crystal  space group  observed  theory  K0 [GPa]
CsCl-type AgLi  -  -  DFT-PBE  42
cubic BaO₃V  -  -  DFT-PBE  149
L12 Mg₃Sn  -  -  PET-OMAD-S (machine-learned potential)  51
AsGa₄P₂Sb  R3m, no. 160  -  PET-OMat-S (machine-learned potential)  59
fluorite-type CoSi2  Fm-3m  CoSi2 (Fm-3m): bulk modulus 158 GPa (298 K, 660 A film on Si(100), from fitted C11 and C12, Brillouin scattering)  DFT (LDA)  203
zinc-blende CHf  -  CHf (Fm-3m): bulk modulus 241 GPa (298 K)  r²SCAN+rVV10  171
Ga₂In₃P₆Sc  Cm, no. 8  -  PET-OMAD-S+D3(BJ) (machine-learned potential)  72
Mg5S2Se2Te  I-4m2  -  PET-OMat-S (machine-learned potential)  45
rock-salt AsGa  Fm-3m, no. 225  AsGa (cubic, F-43m): bulk modulus 75 GPa  DFT (LDA)  87
GeNi₂SiYb  I4mm, no. 107  -  DFT-PBE  103
ordered Hf₀.₂₅Zr₀.₇₅Si  Pm, no. 6  -  PET-MAD-S 1.6 (machine-learned potential)  132
Co₂NiRu₃  Cmmm, no. 65  -  PET-OMat-S (machine-learned potential)  234
C₄GeSi₄Sn  Imm2, no. 44  -  PET-OMat-S (machine-learned potential)  147
Al₂C₃Nb₅  R-3m, no. 166  -  SevenNet-l3i5 (machine-learned potential)  184
ordered K₀.₄Na₀.₆Br  I4/mmm, no. 139  -  DFT-PBEsol  18
GePb  F-43m, no. 216  -  MACE-MPA-0 (machine-learned potential)  30
AsGa₂In₂Sb₃  R3m, no. 160  -  PBE+D3(BJ)  47
fluorite TiO2  Fm-3m  TiO2 (rutile, P42/mnm): bulk modulus 216 GPa  PET-MAD-S 1.6 (machine-learned potential)  272
CaNbO₂S  P4/mmm, no. 123  -  DFT-PBE  128
rock-salt HfN  Fm-3m  bulk modulus 260 GPa  DFT-PBE  270
InScN2  P3m1  -  PET-OMat-S (machine-learned potential)  128
Mg₆S₃SeTe₂  P31m, no. 157  -  DFT-PBE  44
InLu₃N₄  C2/c, no. 15  -  PET-MAD-S 1.6 (machine-learned potential)  166
Ba₂F₆Sr  P-3m1, no. 164  -  DFT-PBE  55